* In3Ga3Se5Te (Cm, #8), isolated sheet, 1 layer: PBE+D3(BJ) cleavage energy E_cl 0.31 J/m²
* Si2GeO6 (C2, #5), Si-site B (BSi), 1 in 8: PBE length of lattice vector a 8.757 Å, lattice parameter b 4.921 Å, unit cell dimension c 5.504 Å, mean dopant–neighbour distance over the 4 closest atoms 1.476 Å, relative change in mean atomic volume -3.320 %
* monoclinic GaAlO3 (C2/m), (100) surface, 11.7 Å film: rSCAN ionisation energy 7.25 eV
* Ga5P2As2Sb (R3m), (11-20) surface, 4.1 Å film: PBE ionisation energy 5.27 eV
* Bi6Sb2SeS11, sheet: PBEsol+D3(BJ) (remark: doubtful: it includes the strain energy of another functional's geometry) mixing enthalpy ΔH_mix with respect to Bi3SbSe6 and Bi3SbS6 in the same 2D structure 9.043 meV atom⁻¹
* In2Ga4Se3S3 (Cm, #8), isolated sheet, 2 layers: HSE06@PBE (remark: doubtful) ionisation energy 6.27 eV
* B2 FeRh (Pm-3m), (110) surface, 12.6 Å film: PBE work function φ 4.79 eV
* Cs4AgAu3O4 (Fmm2, #42): SevenNet-l3i5 (machine-learned potential) bulk modulus B_0 23 GPa
* rocksalt GeTe (Fm-3m, #225): r2SCAN (remark: doubtful: it includes the strain energy of another functional's geometry) ΔH_f 0.01 eV/atom; vs measured: GeTe (R3m): formation enthalpy = -49.6 kJ/mol (at 298 K)
* VMoN2 (P-3m1, #164): PBE length of lattice vector a 2.809 Å, unit cell dimension c 5.484 Å
* CoWP (Pnma, #62): PBE length of lattice vector a 5.790 Å, lattice parameter b 3.758 Å, unit cell dimension c 6.755 Å, density ρ 12.37 g cm⁻³, average nearest-neighbor distance 2.256 Å, shortest nearest-neighbor distance 2.192 Å
* Ta2WCN2 (Amm2, #38): MACE-MPA-0 (machine-learned potential) ΔH_f -0.59 eV/atom
* ScCu3In2O6 (C2/m, #12), O-site N (NO) (site 1 of 2), 1 in 18: r2SCAN (remark: doubtful: it includes the strain energy of another functional's geometry) substitution energy 4.19 eV
* (11-20)-oriented LiBiO3 surface (R-3c, #167), 8.2 Å film: TPSS electron affinity (EA) 6.99 eV
* (11-20)-oriented NaFeO2 surface (R-3m, #166), 7.1 Å film: PET-OMat-S (machine-learned potential) γ_surf 1.16 J/m²
* (11-20)-oriented YAlO3 surface (R-3c, #167), 5.3 Å film: PBEsol average nearest-neighbor distance 1.913 Å, film thickness (nucleus to nucleus) 4.458 Å, shortest nearest-neighbor distance 1.806 Å
* fcc Ag, Ba substitutional (BaAg), 3.7% Ba: PBE (remark: doubtful: the k-mesh, or the interpolation on it, may be too coarse) density of states within about 0.4 eV of the Fermi energy 0.296 states/eV per atom
* BeTeO4 (I-4, #82), Be-site Au (AuBe), 1 in 5: LDA (remark: doubtful: it includes the strain energy of another functional's geometry) substitution energy 7.32 eV
* moncheite (PtTe2): PBEsol (remark: doubtful) density of states within about 0.4 eV of the Fermi energy 0.379 states/eV per atom
* InGa2N3 (Cm, #8), neutral interstitial Cu atom (Cu_{i}), 24-atom cell, from the pure elements: PBE (remark: doubtful: it includes the strain energy of another functional's geometry) E_form 4.59 eV
* WMoTe4, P substituting for Te (site 2 of 4) in a sheet, 4.17% P: PBE density of states within about 0.4 eV of the Fermi energy 0.263 states/eV per atom
* Ag3In3Sn2 (P3m1, #156), In-site Pb (PbIn) (next to 9 In and 3 Sn), 1 in 12: PBE (remark: doubtful: it includes the strain energy of another functional's geometry) substitution energy 0.03 eV
* Co2Cu (P2/m), (001) surface, 6.1 Å film: PBEsol average nearest-neighbor distance 2.400 Å, film thickness (nucleus to nucleus) 4.115 Å, shortest nearest-neighbor distance 2.365 Å
* (10-10)-oriented α-AgGaO2 surface, 5.2 Å film: PBEsol γ_surf 1.23 J/m²
* MnP-type PtSi: revPBE density of states within about 0.2 eV of the Fermi energy 0.226 states/eV per atom
* (110)-oriented MgAgSb surface (F-43m, #216), 4.6 Å film: PBEsol γ_surf 0.70 J/m²
* Ga4AlP5 (I-4m2, #119): PBE volume per atom 20.8 Å³/atom
* A7 Sb, Sn substitutional (SnSb), 1 in 32: rSCAN (remark: doubtful: it includes the strain energy of another functional's geometry) substitution energy -0.02 eV
* InGaPAs (P3m1, #156), neutral Ga on the In site (GaIn), 36-atom cell, from the pure elements: PBEsol E_form -0.46 eV
* GdScFe4 (F-43m, #216): PBEsol (remark: not the ground state) density of states within about 0.4 eV of the Fermi energy 1.042 states/eV per atom, spin polarisation of the electronic states near the Fermi level -19.42 %, largest local spin magnetic moment μ_spin 6.649 μB
* CrMoCN (P-6m2), (11-20) surface, 6.9 Å film: r2SCAN (remark: doubtful) theoretical electronic band gap 0.00 eV
* MgZnO2 (R-3m), neutral O vacancy, 28-atom cell, from the pure elements: r²SCAN+D3(BJ) (remark: doubtful: it includes the strain energy of another functional's geometry) E_form 5.81 eV